trigonal Hf2ZrC3 [P-3m1], neutral vacant carbon site (site 3 of 4), 36-atom supercell, referenced to the pure elements
functional: HSE
remark: doubtful: it includes the strain energy of another functional's geometry
formation energy: 0.82 eV

monoclinic Sn3GeSe4(010) surface [P2/c], 16.6 Å slab
functional: HSE
remark: doubtful: it includes the strain energy of another functional's geometry
surface energy: 0.06 J/m2

Ti3Sn2N5 [C2/m], (100) surface, 15.0 Å film
functional: r²SCAN
density of states within about 0.2 eV of the Fermi level: 0.186 states/eV per atom

trigonal BeZnTe2(11-20) surface [P3m1], 6.2 Å slab
functional: HLE17
electron affinity: 4.25 eV

Ca2NiWO6 [P21/c], S substituting for O (site 3 of 3), 1 in 24
functional: B3PW91
theoretical widest gap near the Fermi level: 3.300 eV
theoretical gap between filled and empty levels: 3.300 eV
net spin moment of the cell: 8 μB
largest spin moment on one atom: 1.719 μB

orthorhombic PdSnS(010) surface [Pca21], 12.2 Å slab
functional: SCAN+rVV10
remark: doubtful: this method may have relaxed the cell to another structure than the given one
electron affinity: 4.34 eV

orthorhombic PtCuAl6 [Pmmm]
functional: HSE
bulk modulus: 108 GPa

monoclinic Ba2InSnAs [P21/m]
functional: MACE-MPA-0 (machine-learned potential)
shear modulus (Hill average): 11.38 GPa
Young's modulus (Hill average): 29.10 GPa
Poisson's ratio (Hill average): 0.279
longitudinal speed of sound in a polycrystal: 2.722 km/s
transverse speed of sound in a polycrystal: 1.507 km/s
elastic Debye temperature: 147.8 K

rhombohedral Co2Sb3 [R-3c]
functional: GGA-PBEsol
density of states within about 0.2 eV of the Fermi level: 0.801 states/eV per atom
shear modulus (Hill average): 52.28 GPa
Young's modulus (Hill average): 136.9 GPa
elastic constant C11: 177.4 GPa
elastic constant C12: 84.45 GPa
elastic constant C13: 97.88 GPa

SrIrO4 [C2/c], (001) surface, 5.1 Å film
functional: r²SCAN
surface energy: 0.63 J/m2

tetragonal Ba4Bi2O(100) surface [I4mm], 10.4 Å slab
functional: GGA-PBEsol
electron affinity: 1.95 eV

Al2B3As3Sb2 [Imm2], (010) surface, 7.5 Å film
functional: r²SCAN
remark: doubtful: the cells may differ in a second way, such as a distortion that only some of them made, so their differences needn't come from the stated change
work function: 4.46 eV

tetragonal SrMg3La2 [P4/mmm]
functional: MACE-MPA-0 (machine-learned potential)
elastic constant C44: 27.68 GPa
Poisson's ratio (Hill average): 0.256
longitudinal speed of sound in a polycrystal: 3.924 km/s
transverse speed of sound in a polycrystal: 2.249 km/s
elastic Debye temperature: 232.5 K

tetragonal Sc5In4Ga(101) surface [P4/mmm], 9.4 Å slab
functional: HSE
remark: doubtful
density of states within about 0.2 eV of the Fermi level: 0.533 states/eV per atom

Sc3Zr2Co2, thin film exposing the (001) face, thickness t ≈ 15 Å (ordered-cell indices)
functional: HSE
theoretical band gap: 0.00 eV

LaTaN2O [Pmc21], Lu substituting for La (8-fold site), 1 in 8
functional: r²SCAN
theoretical widest gap near the Fermi level: 1.491 eV
theoretical gap between filled and empty levels: 1.491 eV
experiment: undoped LaTaN2O (perovskite): optical gap = 2.0 eV (powder, from absorption onset wavelength, diffuse reflectance)

sinoite (disilicon dinitride oxide), platinum substitutional on silicon, 1 out of 16
functional: GW (G0W0 from PBEsol)
remark: doubtful
theoretical widest gap near the Fermi level: 2.286 eV

GaPO2S2 [P1], neutral P-on-Ga antisite, 36-atom cell, from the pure elements
functional: MACE-MPA-0 (machine-learned potential)
formation energy: 2.42 eV

rhombohedral IrAlF6 [R-3], neutral vacant aluminum site, 32-atom supercell, referenced to the pure elements
functional: HSE
formation energy: 11.13 eV

NbPt2, thin film exposing the (110) face, thickness of about 10 Å, with substitution of the outermost Nb by Hf
functional: LDA
density of states within about 0.2 eV of the Fermi level: 0.500 states/eV per atom

Li3VOF5 [P1], Sc substituting for V, 1 in 4
functional: r2SCAN+rVV10
net spin moment of the cell: 2 μB
largest spin moment on one atom: 0.609 μB

Ca5Zn4Ga [P4/mmm]
functional: PET-OMat-S (machine-learned potential)
bulk modulus: 32 GPa

AuGaTe3 [P-1], (010) surface, 19.2 Å film
functional: HISS
theoretical smallest direct gap: 0.456 eV

rhombohedral Cu7In6 [R-3m]
functional: GGA-PBEsol
formation energy: 0.04 eV/atom

ErPdAsP [P4/nmm], (100) surface, 3.9 Å film
functional: GAM
work function: 4.13 eV

monoclinic RhTaO4 [P2/c], iridium substitutional on rhodium, 1 out of 4
functional: HSE
theoretical widest gap near the Fermi level: 1.996 eV
theoretical gap between filled and empty levels: 1.996 eV

Rb2Se5 [C2/m]
functional: HSE
volume: 32.3 Å³/atom
experiment: Rb2Se5 (P212121): volume = 32.22 Å³/atom (diffraction)

Zr3Co2PdAl3 [P31m], neutral Pd-on-Zr antisite, 27-atom cell
functional: v2-sregTM
density of states within about 0.4 eV of the Fermi level: 0.666 states/eV per atom

monoclinic RbAuO2 [P21/m]
functional: HSE
volume: 22.2 Å³/atom
experiment: RbAuO2 (Cmcm): volume = 20.89 Å³/atom (diffraction)

triclinic MoWIn2O8 [P-1]
functional: r2SCAN-L
magnetic moment: 0.16 μB/atom

Pd4Au5, (001) film, about 12 Å thick ({100} on the underlying cubic axes), with Ag for the outermost Au
functional: HSE12
theoretical band gap: 0.00 eV

tetragonal Ba2Sc2Sb2P(100) surface [I4/mmm], 12.3 Å slab
functional: r²SCAN
work function: 2.76 eV